Simulation summary

| Crystal | Space group | Method | Remark | Result | expt. |
|---|---|---|---|---|---|
| orthorhombic MgCa3O4 | Pmmm, no. 47 | DFT (PBEsol) | - | calculated E_gap 3.9 eV | - |
| tetragonal AlGa4As5 | I-4, no. 82 | DFT (PBEsol) | - | lowest zone-centre optic mode frequency (negative when imaginary) 87.09 1/cm | - |
| InGa5As6 | Pmm2 | B3PW91 | - | calculated E_gap 1.3 eV | - |
| tetragonal CuYBC | P4/nmm, no. 129 | HSE06 hybrid DFT | - | mean atomic volume 13 Å^3/atom | - |
| monoclinic MoTeS4 | P2/m, no. 10 | HSE06 hybrid DFT | - | net magnetic moment μ 0.3 μB per atom | - |
| hexagonal RuLiAs | P-62m, no. 189 | MACE-MPA-0 (machine-learned potential) | - | G_VRH 39.99 GPa; isotropic Young's modulus in the Voigt–Reuss–Hill (VRH) scheme 105.8 GPa; C11 222.5 GPa; C12 104.5 GPa; C13 88.76 GPa; C33 79.69 GPa | - |
| LuScAu2O6 | P2/m | SevenNet-0 (machine-learned potential) | - | bulk modulus K 120 GPa | - |
| trigonal ZrHfO | P3m1, no. 156 | r2SCAN+rVV10 | - | density of states N(E) averaged over approximately EF ± 0.2 eV 0.239 states/eV per atom; mean Fermi velocity ⟨vF⟩ 6.505 10⁵ m/s | - |
| triclinic Mo2W | P-1, no. 2 | EAM (force field) | - | mean atomic volume 16 Å^3/atom | - |
| orthorhombic BiLi3 | Immm, no. 71 | r2SCAN meta-GGA | - | harmonic mean of the directional hole effective masses 0.239 m_e | - |
| chalcopyrite GaAgS2 | - | r2SCAN meta-GGA | without LO-TO splitting | highest Γ-point phonon frequency 359 1/cm | highest zone-centre phonon = 368.3 cm⁻¹ (E(TO) mode) |
| tetragonal ZnIn2Zr | I4/mmm, no. 139 | PBEsol+SOC | - | calculated E_gap 0.0 eV | - |